Calculated properties

Q: What does LDA+SOC give for L10 CoPt (uniaxial strain ∥ [001]: +2%)?
A: The net magnetization is 1.0 μB/atom.
When unstrained CoPt (P4/mmm) is measured, the net moment is 1.2 μB/atom.

Q: What does WC give for RbAsCl3F in P1 (remark: doubtful)?
A: The me* is 2.91 m_0.

Q: What does SCAN+rVV10 give for Hf2Ti2In in Immm?
A: The V/N is 20 A^3/atom.

Q: What does DFT (PBEsol) give for NbFe2 in I4/mmm (remark: without LO-TO splitting)?
A: The highest phonon wavenumber at q = 0 (without LO–TO splitting) is 262 cm⁻¹.

Q: What does PET-OMat-S (machine-learned potential) give for Na2Pb2Se3 in C2/m (remark: without LO-TO splitting)?
A: The highest phonon wavenumber at q = 0 (without LO–TO splitting) is 188 cm⁻¹.

Task: estimate the vdW-DF-cx result for GaAl3N2As2 in P3m1.
Answer: near-Fermi-level density of states (DOS, window half-width ≈ 0.2 eV) 0.080 states/eV per atom

Q: What does HSE06 hybrid DFT give for HfNiSi in P4/nmm (remark: without LO-TO splitting)?
A: The highest phonon wavenumber at q = 0 (without LO–TO splitting) is 382 cm⁻¹.

Task: estimate the r2SCAN meta-GGA result for Tl6WO12 in R-3.
Answer: calculated band gap Eg 0.5 eV

Task: estimate the DFT (PBEsol) result for KScS2 in P-3m1.
Answer: elastic stiffness constant C13 23.54 GPa, elastic stiffness constant C33 110.6 GPa, elastic stiffness constant C44 25.70 GPa, Poisson's ratio νH in the Hill approximation 0.252, polycrystalline longitudinal elastic wave velocity vl 5.852 km s⁻¹ and S-wave velocity of the polycrystalline material 3.372 km s⁻¹

Q: What does r²SCAN+SOC give for NbSiP in P4/nmm?
A: The near-Fermi-level density of states (DOS, window half-width ≈ 0.2 eV) is 0.224 states/eV per atom.

Task: estimate the r²SCAN+rVV10 result for In3Ga2P4As in Imm2 ((001) biaxial strain, ε = -0.5%).
Answer: V/N 24 A^3/atom

Q: What does DD-RSH-CAM give for Rb2H2Te in C2/c (-0.8% biaxial strain in the (100) plane)?
A: The calculated direct gap Eg,dir is 4.897 eV.

Task: estimate the PET-OMat-S (machine-learned potential) result for NbPtAg4 in F-43m.
Answer: V/N 18 A^3/atom

Q: What does DFT (PBEsol) give for Mg2SnSiN4 in I-42m (uniaxial strain ∥ [100]: -1.5%)?
A: The V/N is 12 A^3/atom.

Task: estimate the PET-MAD-S 1.6+D3(BJ) (machine-learned potential) result for Ba2ZnSeO6 in Fm-3m (biaxially strained by +2.4% in the (001) plane, cell otherwise fixed).
Answer: strain energy Es 11.86 meV atom⁻¹ and average in-plane stress (tensile positive) 5.685 GPa

Q: What does PET-OMAD-S+D3(BJ) (machine-learned potential) give for InGaAlP3 in C2221 (remark: without LO-TO splitting)?
A: The highest phonon wavenumber at q = 0 (without LO–TO splitting) is 431 cm⁻¹.